formula  symmetry  system  method  result  experimental value
ordered In0.4Al0.6As0.6Sb0.4  Imm2  -  PBEsol  calculated smallest direct gap 0.326 eV  -
scheelite SrWO4  -  +3% uniaxial deformation along [110]  DD-RSH-CAM  calculated smallest direct gap 7.741 eV  -
AsOF  P21  started as P1  HSE06+D3(BJ)  calculated smallest direct gap 5.748 eV; energy relative to the P21 structure 0.00 meV/atom  -
chalcopyrite AgInSe2  -  -  B1WC  calculated smallest direct gap 0.853 eV; median energy of the optical transitions 4.974 eV  band gap 1.2 eV (chalcopyrite, 298 K)
barium scandium oxide Ba2Sc2O5  C2/m  in the unit cell of Sr2Sc2O5  HSE06  calculated smallest direct gap 5.058 eV  -
barium zinc oxide BaZnO2  P3121  +2% uniaxial deformation along [0001]  MS-PBEl  calculated smallest direct gap 2.684 eV  -
CS14  R-3m  at a pressure of 4.5 GPa  rVV10  calculated smallest direct gap 2.130 eV  -
calcium indium aluminum selenide CaInAlSe4  I-4  -2% (100) biaxial strain  PBEsol  calculated smallest direct gap 2.276 eV  -
cubic Hf3N4  I-43d  -  HSE06  calculated smallest direct gap 1.953 eV  band gap 1.8 eV (cubic (c-Hf3N4))
ordered SnS0.2Se0.6Te0.2  I4mm  -  HSE06  calculated smallest direct gap 0.225 eV  -
sodium indium fluoride Na5InF8  R-3m  -  PBEsol  calculated smallest direct gap 4.562 eV  -
gamma-Si3N4  -  +1.6% uniaxial deformation along [110]  r²SCAN0  calculated smallest direct gap 5.638 eV  unstrained Si3N4 (cubic spinel, Fd-3m): band gap 4.8 eV (powder, soft X-ray absorption and emission spectroscopy)
Sn2PtS3Se3  P3m1  -0.8% biaxial strain in the (0001) plane  HSE06+D3  calculated smallest direct gap 1.948 eV; energy relative to the unstrained cell 1.582 meV/atom; mean in-plane stress, positive in tension -1.362 GPa  -
tin oxide SnO  Pmn21  +6.75% shear, axes [100] and [001]  B3PW91  calculated smallest direct gap 3.228 eV  unstrained SnO (P4/nmm): smallest direct gap 2.27 eV
Kr  Im-3m  -  LDA+SOC  calculated smallest direct gap 6.577 eV  Kr (solid, Fm-3m): band gap 11.61 eV
rubidium potassium copper phosphide RbK2Cu3P2  R-3m  -  HSE06  calculated smallest direct gap 2.071 eV; hole mass (harmonic mean over directions) 0.895 m_e  -